Calculated properties

## Au7Ag3Sn2Bi3 (space group P3m1, trigonal), 6 GPa
DFT-PBE results
atomic volume: 22.2 Å³ per atom

## HfNbAlC (space group P-6m2, hexagonal)
SevenNet-l3i5 (machine-learned potential) results
compression modulus: 142 GPa

## HfZr2TiSe8 (space group P-4m2, tetragonal)
PBEsol+U results
remark: doubtful: the gap is so narrow that the bands may be inverted
average electron effective mass: 0.43 mₑ

## orthorhombic tridymite (SiO2) (space group C222_1, orthorhombic)
DFT-PBE results
theoretical energy gap: 6.84 eV
expt.: SiO2 (phase not stated): band gap = 9.0 eV (300 K)

## TaNbAs2O10 (space group Pm, monoclinic)
DFT-r2SCAN results
atomic volume: 12.5 Å³ per atom

## Bi3Sb3SeS2Te6, 2D form
HSE06@PBE results
remark: doubtful
CBM depth below vacuum: 3.78 eV

## FeCoPtNi (space group Pmmm, orthorhombic)
DFT-PBEsol results
formation energy per atom: -0.13 eV atom⁻¹

## CaSrSn2O6 (space group P4/mmm)
rigid-ion Morse (force field) results
remark: without LO-TO splitting
maximum zone-center phonon frequency (no LO-TO splitting): 783 1/cm

## ZrCoAs (space group F-43m, cubic)
DFT (LDA) results
orientationally averaged effective hole mass (harmonic average): 1.175 mₑ
VRH shear modulus G: 94.63 GPa
isotropic Young's modulus in the Voigt–Reuss–Hill (VRH) scheme: 241.4 GPa
elastic tensor component C11: 319.6 GPa
elastic tensor component C12: 108.9 GPa

## GaAl5As6 (space group Pmm2, orthorhombic), uniaxial strain ∥ [010]: +2%
DFT-PBEsol results
atomic volume: 23.1 Å³ per atom

## As2Te2ClI (space group P3m1, trigonal)
PET-OMAD-S+D3(BJ) (machine-learned potential) results
atomic volume: 26.7 Å³ per atom

## RuMoCN (space group P-6m2, hexagonal)
MACE-MPA-0 (machine-learned potential) results
VRH shear modulus G: 86.31 GPa
isotropic Young's modulus in the Voigt–Reuss–Hill (VRH) scheme: 235.4 GPa
elastic tensor component C11: 411.1 GPa
elastic tensor component C12: 199.1 GPa
elastic tensor component C13: 201.6 GPa
elastic tensor component C33: 601.6 GPa

## Co2Si-type Ni2Ge
DFT-PBE results
a-axis length: 5.159 angstrom
unit-cell edge length b: 3.839 angstrom
cell length c: 7.274 angstrom
ρ: 8.762 g/cc
average nearest-neighbor distance: 2.393 angstrom
minimum first-shell coordination distance d_min of Ge: 2.375 angstrom

## AgTe2Se (space group I4/mmm, tetragonal), uniaxial strain ∥ [001]: -4.5%
DFT-r2SCAN results
atomic volume: 25.5 Å³ per atom

## PbCd4S4Se (space group I-4m2, tetragonal), +3% biaxial strain in (100), no Poisson relaxation
PBE+D3 results
average electron effective mass: 0.19 mₑ

## InGaSSe (space group R3m, rhombohedral), biaxially strained by -0.8% in the (0001) plane
PBE+D3(BJ) results
ε⊥ (normal to the (0001) plane): 0.512 %

## Na3CuI4 (space group P-43m, cubic)
DFT-PBEsol results
theoretical energy gap: 2.06 eV

## Pb2Mo3C3Sn2 (space group P3m1, trigonal)
WC results
N(E) within ~0.2 eV of EF: 0.501 states/eV per atom

## LiF (space group Fm-3m, cubic)
DFT (LDA) results
ν (Hill average): 0.211
isotropic aggregate VP: 7.684 km s⁻¹
transverse wave speed cT in a polycrystalline solid: 4.652 km s⁻¹
Debye temperature from elastic constants: 782.6 K
expt.: Poisson's ratio = 0.215 (298 K, adiabatic, Hill average of single-crystal elastic constants, ultrasonic), longitudinal speed of sound = 7.144 km/s (rock salt, 295 K, adiabatic, Hill average from single-crystal constants, ultrasonic pulse), transverse speed of sound = 4.308 km/s (rock salt, 298 K, adiabatic, Hill average from single-crystal constants, ultrasonic pulse), Debye temperature = 732 K (measured at about half the Debye temperature)

## InAuO (space group P-42m, tetragonal)
PBE+D4 results
theoretical energy gap: 0.00 eV

## As2Se3 (space group C2/m, monoclinic), biaxially strained by +3% in the (100) plane
PBE+D3(BJ) results
atomic volume: 23.9 Å³ per atom
expt.: unstrained As2Se3 (C2/m): volume = 23.13 Å³/atom (diffraction)

## ZrNbSiGe (space group Pmm2, orthorhombic), 6 GPa
MACE-MPA-0 (machine-learned potential) results
atomic volume: 16.8 Å³ per atom

## WTeMo2O12 (space group Cm, monoclinic)
DFT-PBEsol results
a-axis length: 10.69 angstrom
unit-cell edge length b: 10.69 angstrom
cell length c: 3.866 angstrom
ρ: 5.225 g/cc
average nearest-neighbor distance: 1.818 angstrom
lattice parameter β (conventional cell): 90.04 degrees

## Sb7As (space group R3m)
DFT-PBE results
compression modulus: 34 GPa